{"formula": "titanium monoxide (TiO)", "sg": "P-62m", "xc": "GFN1-xTB (tight binding)", "volume [Å³ per atom]": 10, "observed": "TiO (Fm-3m): volume = 9.11 Å³/atom (diffraction)"}
{"formula": "cesium tungstate (Cs₂WO₄)", "sg": "I-42m", "xc": "PBEsol", "formation energy [eV per atom]": -2.2}